DFT-HSE06 run on BeCdHgTe3 [Cm], neutral Hg monovacancy (V_Hg), 36-atom supercell finished: calculated largest energy gap near the Fermi level = 1.440 eV, calculated energy gap between occupied and unoccupied states = 0.000 eV
DFT-r2SCAN run on InGa3P3As [Amm2], neutral As monovacancy (V_As), 32-atom supercell finished: calculated largest energy gap near the Fermi level = 0.407 eV, calculated energy gap between occupied and unoccupied states = 0.000 eV
DFT-r2SCAN run on GeRhTe3, neutral Rh monovacancy (V_Rh) in a sheet, 30-atom supercell (remark: doubtful: a missing or small moment may come from starting with too little spin, or none) finished: calculated largest energy gap near the Fermi level = 0.515 eV, calculated energy gap between occupied and unoccupied states = 0.000 eV
DSH run on Ga5AlN4P2 [P3], neutral N monovacancy (V_N) (next to 1 Al and 3 Ga), 36-atom supercell (remark: doubtful: the run may have ended in a false, metastable or unconverged electronic or spin state) finished: calculated largest energy gap near the Fermi level = 1.158 eV
DFT-HSE06 run on KAs4O6Br [P6/mmm], neutral O monovacancy (V_O), 36-atom supercell finished: calculated largest energy gap near the Fermi level = 2.946 eV, calculated energy gap between occupied and unoccupied states = 2.946 eV
DFT-HSE06 run on Zn3V2O8 [Cmce], Co substituting for V, 1 in 4 (remark: doubtful) finished: calculated largest energy gap near the Fermi level = 1.269 eV [experiment: undoped Zn3V2O8 (Cmce): band gap = 2.96 eV (powder, UV-vis absorption edge with integrating sphere)]
DFT-HSE06 run on Tl2GeSe3 [P-1] finished: calculated largest energy gap near the Fermi level = 1.782 eV, calculated energy gap between occupied and unoccupied states = 1.782 eV [experiment: band gap = 1.7 eV (triclinic)]
r²SCAN+D4 run on MgLaNO [Pca21], neutral Mg on the La site (Mg_La), 32-atom supercell (remark: doubtful: the moment doesn't fit the electron count, so bands are partly filled on this k-mesh) finished: calculated largest energy gap near the Fermi level = 1.965 eV, calculated energy gap between occupied and unoccupied states = 0.000 eV
DD-PBE0 run on YCuF6 [R-3], neutral Y on the Cu site (Y_Cu), 32-atom supercell (remark: doubtful) finished: calculated largest energy gap near the Fermi level = 5.783 eV
SCAN0 run on Cd5Se3Te2 [I-4m2], neutral Se monovacancy (V_Se) (site 2 of 2), 30-atom supercell finished: calculated largest energy gap near the Fermi level = 2.457 eV, calculated energy gap between occupied and unoccupied states = 2.457 eV [experiment: CdSe0.6Te0.4 (hexagonal, P63mc): band gap = 1.55 eV (film, optical absorption)]
DFT-HSE06 run on Y2InAlN4 [Pm], neutral Y vacancy (site 1 of 2), 32-atom cell (remark: doubtful) finished: calculated largest energy gap near the Fermi level = 0.802 eV
DFT-HSE06 run on Ag2ClBr [I-42d], I-on-Cl substitution (I_Cl), 1 out of 8 finished: calculated largest energy gap near the Fermi level = 2.525 eV, calculated energy gap between occupied and unoccupied states = 2.525 eV
WC run on LiNiF3 [R-3], neutral Ni on the Li site (Ni_Li), 40-atom supercell (remark: doubtful: the moment doesn't fit the electron count, so bands are partly filled on this k-mesh) finished: calculated largest energy gap near the Fermi level = 1.108 eV, calculated energy gap between occupied and unoccupied states = 0.000 eV
DD-RSH-CAM run on NaCaYF6 [P3], neutral F interstitial, 27-atom cell (remark: doubtful) finished: calculated largest energy gap near the Fermi level = 9.106 eV
HSE06+D3(BJ) run on Hf2ZrSn2Se10 [P-3m1], P-on-Se substitution (P_Se) (site 5 of 5), 1 out of 30 finished: calculated largest energy gap near the Fermi level = 0.643 eV, calculated energy gap between occupied and unoccupied states = 0.000 eV
DD-PBE0 run on LiBH4 phase III finished: calculated largest energy gap near the Fermi level = 8.318 eV, calculated energy gap between occupied and unoccupied states = 8.318 eV